DFT results

Experiment gives unstrained NbCr2 (Fd-3m) a volume of 14.13 Å³/atom (diffraction).
Task: estimate the HSE06 result for C15 NbCr2 (-1.2% axial strain in the [110] direction).
Answer: volume per atom 13.5 Å3/atom

Q: What does rev-vdW-DF2 give for CaScTeSe (space group No. 160)?
A: The volume per atom is 25.5 Å3/atom.

Q: What does PET-OMAD-S (machine-learned potential) give for KAlSi (space group No. 194)?
A: The volume per atom is 27.8 Å3/atom.

Task: estimate the MACE-MPA-0 (machine-learned potential) result for Ga3SbN3As (space group P3m1).
Answer: volume per atom 15.7 Å3/atom

Q: What does r2SCANh give for InGaN2 (space group No. 156)?
A: The volume per atom is 13.4 Å3/atom.

In experiments on unstrained NaO3 (Imm2), the volume is 13.33 Å³/atom (diffraction).
Q: What does vdW-DF-C09 give for NaO3 (space group No. 4) (-1% axial strain in the [001] direction)?
A: The volume per atom is 13.1 Å3/atom.

Q: What does PBEsol give for In5AlN4As2 (space group No. 156)?
A: The volume per atom is 18.1 Å3/atom.

Q: What does r2SCAN+SOC give for InAl4PSb4 (space group No. 160)?
A: The volume per atom is 28.6 Å3/atom.